Within DFT (PBEsol), PtHg (space group P4/mmm, no. 123) is found to have a volume of 17 Å³/atom. As measured, it has a volume of 16.88 Å³/atom (diffraction). Within DFT (r2SCAN), Pb3ZrSn2O9 (space group Cmmm) is found to have a density of 8.743 g/cm³, a mean distance to the nearest neighbour of 2.173 Å, a lattice constant a of 5.797 Å, a lattice constant b of 17.42 Å, a lattice constant c of 4.116 Å and a mean distance from the Sn site to its 6 nearest neighbours of 2.044 Å. W2Re2SSe7 (space group P3m1) was studied in r²SCAN+D3(BJ), where its density of states within about 0.4 eV of the Fermi level equals 0.512 states/eV per atom. CuPF4 (space group Cmmm, no. 65) (at 12 GPa) was studied in DFT-LDA, where its volume equals 11 Å³/atom. Within PBE0@PBE, ordered AlP0.875As0.125 (space group Pmm2, no. 25) (+2% uniaxial strain along [010], other dimensions held) is found to have a calculated smallest direct gap of 2.825 eV. TiMoN2 (space group P6_3/mmc, no. 194) was studied in MACE-MPA-0 (machine-learned potential), where its volume equals 10 Å³/atom. Within DFT (PBE), hafnium(IV) sulfide (space group Fd-3m, no. 227) (+1% biaxial strain in the (111) plane) is found to have a volume of 24 Å³/atom. GaAlO3 (space group R3c, no. 161) (-2% biaxial strain in the (0001) plane) was studied in HSE06@PBE, where its calculated smallest direct gap equals 5.655 eV. Experimentally, GaAlO3 (alloy, R-3c) has a band gap of 6.45 eV (film, XPS energy-loss onset). Al2B2N3Sb (space group Amm2, no. 38) was studied in DFT-LDA, where its density of states within about 0.2 eV of the Fermi level equals 0.162 states/eV per atom. FeSe (space group P63/mmc) (no spin) was studied in MS2, where its density of states within about 0.4 eV of the Fermi level equals 0.572 states/eV per atom. Within DFT (PBEsol), BaSnTi2O6 (space group Pmm2, no. 25) is found to have a volume of 13 Å³/atom. In2AlAsSb2 (space group Cm) was studied in DFT (PBEsol), where its energy of formation equals -0.1 eV/atom.